According to DFT-LDA, ordered PbS0.6Se0.4 (space group R-3m, No. 166) (remark: doubtful: it includes the strain energy of another functional's geometry) has a formation energy of -0.54 eV per atom.
According to DFT-LDA, Sb2Se3 (space group Pnma, No. 62) (remark: doubtful: it includes the strain energy of another functional's geometry) has a formation energy of -0.27 eV per atom. Experiment gives it a formation enthalpy of -128 kJ/mol (at 298.15 K, by direct synthesis calorimetry).